1. ZnPbO3 (C2/m): MACE-MPA-0+D3(BJ) (machine-learned potential) formation energy -1.23 eV/atom
2. Cu2InAlO4 (P-3m1): DFT-LDA (remark: doubtful) hole mass (harmonic mean over directions) 3.360 m_e
3. rock-salt ZrN, +2.4% biaxial strain in the (001) plane, other dimensions held: r2SCAN meta-GGA (remark: without LO-TO splitting) highest zone-center phonon frequency 480 cm-1
4. Li$_{2}$NbOsO$_{6}$ (No. 146): MACE-MPA-0 (machine-learned potential) volume 10.8 Å³/atom
5. TaVO$_{4}$ (No. 47): DFT (PBEsol) density of states within about 0.4 eV of the Fermi level 0.487 states/eV per atom, spin polarisation near the Fermi level 70.53 %, largest spin moment on one atom 1.598 μB
6. trigonal Te (P3121): DFT (PBEsol) (remark: doubtful) elastic constant C44 45.55 GPa, Poisson's ratio (Hill average) 0.236, longitudinal speed of sound in a polycrystal 3.203 km/s, transverse speed of sound in a polycrystal 1.884 km/s, elastic Debye temperature 195.7 K; vs measured: C44 30.94 GPa (trigonal, single crystal, 298 K), Poisson's ratio 0.33 (hexagonal), longitudinal speed of sound 2610 m/s (hexagonal, 293 K), transverse speed of sound 1.41 km/s (polycrystal, 98% dense, ultrasonic pulse-echo), Debye temperature 153 K (trigonal)
7. rhombohedral BaTiO3 (R3m): DFT (PBEsol) volume 12.8 Å³/atom; vs measured: volume 12.84 Å³/atom (diffraction)
8. PbTiTe$_{3}$ (No. 38): MACE-MPA-0 (machine-learned potential) (remark: doubtful: it relaxed to a cell whose proportions differ from the given one's by over 8%; without LO-TO splitting) highest zone-center phonon frequency 216 cm-1